ordered Ge<sub>0.25</sub>Si<sub>0.75</sub> in P-4m2, No. 115, -0.75% biaxial strain parallel to (001); DFT (LDA); calculated E<sub>g</sub>^dir: 0.667 eV
SrSnV<sub>2</sub>O<sub>8</sub> (strontium tin vanadium oxide) in P-3m1, No. 164, -3% biaxial strain parallel to (11-20); DFT-PBEsol; calculated E<sub>g</sub>^dir: 3.376 eV
ZnGaNO in Pca21; DD-PBE0; calculated E<sub>g</sub>^dir: 3.013 eV
In<sub>2</sub>SeCl<sub>4</sub> in I4/mmm, No. 139; DFT (LDA); calculated E<sub>g</sub>^dir: 1.149 eV
fergusonite lanthanum niobate in C2/c, No. 15, +2% biaxial strain parallel to (010); r2SCANh; calculated E<sub>g</sub>^dir: 5.160 eV [measured: unstrained LaNbO4 (monoclinic fergusonite, C2/c): band gap 4.35 eV (powder, UV-vis diffuse reflectance)]
barium aluminum niobate (Ba<sub>2</sub>AlNbO<sub>6</sub>) in Fm-3m, No. 225, -2.4% uniaxial strain parallel to [111]; DSH; calculated E<sub>g</sub>^dir: 5.466 eV
ordered Cd<sub>0.375</sub>Zn<sub>0.625</sub>S in P3m1, No. 156, same cell size and shape as Mg<sub>3</sub>Zn<sub>5</sub>S<sub>8</sub>; DFT-HSE06; calculated E<sub>g</sub>^dir: 2.601 eV
monoclinic HfO2 in P21/c, -2.4% uniaxial strain along [100]; PBE0; calculated E<sub>g</sub>^dir: 6.610 eV [measured: unstrained HfO2 (monoclinic, P21/c): smallest direct gap 5.61 eV (powder, 300 K, diffuse reflectance)]
ZnInGaGeN<sub>4</sub> in Pm, No. 6, same cell size and shape as ZnInGaSnN<sub>4</sub>; DFT-HSE06; calculated E<sub>g</sub>^dir: 0.953 eV
NaGeSb in R3m; SCAN; calculated E<sub>g</sub>^dir: 0.440 eV
ZnAlPO in Pca2<sub>1</sub>, No. 29; DD-r2SCANH; calculated E<sub>g</sub>^dir: 2.760 eV
Mg<sub>4</sub>Zn<sub>2</sub>S<sub>3</sub>Se<sub>3</sub> in P3m1, No. 156; MGGAC; calculated E<sub>g</sub>^dir: 3.402 eV
Ga<sub>2</sub>AlN<sub>3</sub> (gallium aluminum nitride) in Imm2, No. 44, +2% biaxial strain parallel to (001); AM05; calculated E<sub>g</sub>^dir: 2.345 eV [measured: Ga2AlN3 (alloy, P63mc): band gap 4.09 eV (film, photoluminescence peak)]
lanthanum hafnate (La<sub>2</sub>Hf<sub>2</sub>O<sub>7</sub>) in C2/m, No. 12; DFT-HSE06; calculated E<sub>g</sub>^dir: 5.843 eV
Pb2Sn2SSe3 in Pmm2; BEEF-vdW; calculated E<sub>g</sub>^dir: 0.244 eV
CsGaSe<sub>2</sub> (cesium gallium selenide) in C2/c, No. 15; HSEsol; calculated E<sub>g</sub>^dir: 3.413 eV
chalcopyrite copper gallium diselenide in I-42d, No. 122, -0.8% uniaxial strain parallel to [100]; DFT-PBEsol (remark: doubtful: the gap is so narrow that the bands may be crossed or inverted); calculated E<sub>g</sub>^dir: 0.134 eV [measured: unstrained CuGaSe2 (chalcopyrite, I-42d): band gap 1.63 eV (298 K)]
ordered YInSe<sub>2.5</sub>S<sub>0.5</sub> in Cm, No. 8, -4.5% uniaxial strain parallel to [001]; DD-RSH-CAM; calculated E<sub>g</sub>^dir: 1.479 eV
ordered MgPb<sub>2</sub>Se<sub>2.5</sub>Te<sub>0.5</sub> in P3m1, No. 156; r2SCAN+SOC; calculated E<sub>g</sub>^dir: 1.163 eV
ordered PbS<sub>0.25</sub>Se<sub>0.25</sub>Te<sub>0.5</sub> in R-3m, No. 166; v2-sregTM; calculated E<sub>g</sub>^dir: 0.776 eV
ordered Mg<sub>0.4</sub>Zn<sub>0.6</sub>S<sub>0.8</sub>Se<sub>0.2</sub> in Imm2, No. 44; DFT-r2SCAN; calculated E<sub>g</sub>^dir: 2.836 eV
MgAgBr<sub>3</sub> (magnesium silver bromide) in R-3, No. 148; mTASK; calculated E<sub>g</sub>^dir: 4.807 eV
AcLuSe<sub>3</sub> (actinium lutetium selenide) in Cmcm, No. 63; HISS; calculated E<sub>g</sub>^dir: 2.231 eV; reciprocal of the direction-averaged inverse hole effective mass: 0.419 m_e; isotropic shear modulus μ (Hill approximation): 34.43 GPa; Young's modulus (Voigt–Reuss–Hill average): 88.14 GPa; isotropic Poisson ratio (VRH): 0.280; isotropic aggregate V<sub>P</sub>: 3.852 km/s
rhombohedral perovskite BiAlO<sub>3</sub>; DFT-r2SCAN; calculated E<sub>g</sub>^dir: 3.530 eV